formula, symmetry, case, theory, volume [A^3/atom], expt.
monoclinic Cu2ZnTiS2Se2, "C2, No. 5", -, PET-OMat-S (machine-learned potential), 20.8, -
cubic Hf4GaSe8, "F-43m, No. 216", -, DFT-HSE06, 24.0, -
trigonal Li3LaAs2, "P-3m1, No. 164", -, HSE12, 19.1, -
orthorhombic Cr2CN, "Pmma, No. 51", -, DFT-PBEsol, 8.0, -
beta1-potassium hexafluorouranate(IV), -, -, BEEF-vdW, 16.5, volume 15.49 Å³/atom (diffraction)
rhombohedral HgZnSSe, "R3m, No. 160", biaxially strained by +3% in the (0001) plane, DFT-r2SCAN, 25.1, -
cubic TaIr7, "Fm-3m, No. 225", -, GFN1-xTB (tight binding), 14.7, -
trigonal VMoP2, "P-3m1, No. 164", -, PET-MAD-S 1.6 (machine-learned potential), 13.8, -